{"compound": "rhombohedral AlInPAs", "space_group": "No. 160", "system": "+1% (0001) biaxial strain", "method": "DFT (PBEsol)", "volume [Å³/atom]": 24.4}
{"compound": "orthorhombic Mg2HgCdSe4", "space_group": "No. 25", "method": "r2SCAN meta-GGA", "remark": "doubtful: it includes the strain energy of another functional's geometry", "energy of formation [eV/atom]": -0.97}
{"compound": "orthorhombic SnSiO4", "space_group": "No. 65", "method": "DFT (PBEsol)", "energy of formation [eV/atom]": -2.12}
{"compound": "cubic Rh2CdO4", "space_group": "No. 227", "method": "revPBE", "hole mass (harmonic mean over directions) [m_e]": 2.670}
{"compound": "orthorhombic Si5C4Ge", "space_group": "No. 44", "system": "-1% [010] uniaxial strain", "method": "r2SCAN meta-GGA", "longest distance from Si to its first shell of neighbours [Å]": 1.933, "mean transverse strain [%]": 0.227}
{"compound": "trigonal Zn2SSe", "space_group": "No. 156", "system": "-4.5% (0001) biaxial strain", "method": "DFT (PBE)", "hole mass (harmonic mean over directions) [m_e]": 0.319, "energy relative to the unstrained cell [meV/atom]": 39.64, "mean in-plane stress, positive in tension [GPa]": -6.655}
{"compound": "cubic ZrBaO3", "space_group": "No. 221", "method": "GW (G0W0 from PBE)", "calculated smallest direct gap [eV]": 4.898, "lab value": "smallest direct gap = 5.3 eV (cubic perovskite, Gamma-Gamma)"}
{"compound": "tetragonal Tl2Co3CrSe4", "space_group": "No. 115", "system": "under +2.4% shear between [110] and [001]", "method": "DFT-LDA", "remark": "doubtful", "net moment [μB/atom]": 0.37}
{"compound": "Ge2NI", "system": "sheet", "method": "DFT (PBE)", "calculated band gap [eV]": 0.90}
{"compound": "NaCl-type InP", "method": "GFN1-xTB (tight binding)", "volume [Å³/atom]": 20.1, "lab value": "InP (F-43m): volume = 25.27 Å³/atom (diffraction)"}
{"compound": "tetragonal AgScC2", "space_group": "No. 129", "method": "DFT (PBE)", "lattice constant a [Å]": 3.617, "lattice constant c [Å]": 7.940, "density [g/cm³]": 5.653, "mean distance to the nearest neighbour [Å]": 1.810, "shortest distance from Ag to its first shell of neighbours [Å]": 2.422, "longest distance from Ag to its first shell of neighbours [Å]": 2.558}
{"compound": "hexagonal ReWSe4", "space_group": "No. 187", "method": "DFT (PBE)", "density of states within about 0.2 eV of the Fermi level [states/eV per atom]": 0.581, "largest spin moment on one atom [μB]": 0.023}